Calculated properties

In experiments on Si0.75Ge0.25 (diamond-type random alloy, Fd-3m), the highest zone-centre phonon is 502 cm⁻¹ (film, 300 K, Raman scattering). GeSi3 in C2/m, monoclinic (P = 2 GPa) was studied in GFN1-xTB (tight binding) (remark: without LO-TO splitting), where its highest phonon wavenumber at q = 0 (without LO–TO splitting) equals 462 cm-1.
PbSnS2 in R-3m, rhombohedral (constrained to the PbSnSe2 lattice) was studied in PET-OMAD-S (machine-learned potential) (remark: without LO-TO splitting), where its highest phonon wavenumber at q = 0 (without LO–TO splitting) equals 198 cm-1.